Formula	Symmetry	expt.	Theory	Calculated direct gap E$_g$,dir with spin-orbit coupling included [eV]
orthorhombic perovskite NaSbO$_3$	-	NaSbO3 (ilmenite, R-3): band gap 3.6 eV	r²SCAN	2.12
PbGaIO$_6$	P312, trigonal	-	r²SCAN	2.53
Ba2PbAsP	P21/m	-	r²SCAN+rVV10	0.61
sodium lithium actinium bromide (Na$_2$LiAcBr$_6$)	R3, rhombohedral	-	r²SCAN+rVV10	5.07
lutetium bismuth gallium sulfide (Lu$_2$BiGaS$_6$)	P2$_1$/m, monoclinic	-	r²SCAN+rVV10	1.87
rubidium copper iodide (Rb$_2$CuI$_3$)	C2/c, monoclinic	-	r²SCAN+rVV10	2.79
strontium actinium platinum oxide (SrAc$_2$PtO$_6$)	P2$_1$/c, monoclinic	-	r²SCAN	2.62
Pb2Cl3F	C2/m	-	r²SCAN+rVV10	3.20
Pb$_4$GaSb$_3$O$_{13}$	R3m, rhombohedral	-	r²SCAN	2.06
HgGaAlS4	I-4	-	r²SCAN	2.22
silver tantalum oxide (AgTa$_3$O$_8$)	P2$_1$/c, monoclinic	-	r²SCAN	2.61
KMgBi	P4/nmm	band gap 0.02 eV (single crystal, 5.2 K, scanning tunnelling spectroscopy)	r²SCAN+rVV10	0.44
potassium thallium tantalum selenide (KTl$_2$TaSe$_4$)	I$\bar{4}$2m, tetragonal	-	r²SCAN+rVV10	2.26
thallium indium chloride (TlInCl$_2$)	P4mm, tetragonal	-	r²SCAN+rVV10	2.14
Hf-Pt-Sn compound HfPtSn	F$\bar{4}$3m, cubic	-	r²SCAN	2.22
MgSnGeCl$_6$	P4$_2$nm, tetragonal	-	r²SCAN+rVV10	3.07
BaCaBi4O8	R3m	-	r²SCAN	1.69
dugganite-type Pb$_3$Zn$_3$V$_2$TeO$_{14}$	-	-	r²SCAN	3.55
barium rhodium tantalum oxide (Ba$_2$RhTaO$_6$)	Fm$\bar{3}$m, cubic	-	r²SCAN	1.48
calcium bismuth copper selenide (CaBiCuSe$_3$)	P2$_1$/m, monoclinic	-	r²SCAN+rVV10	0.45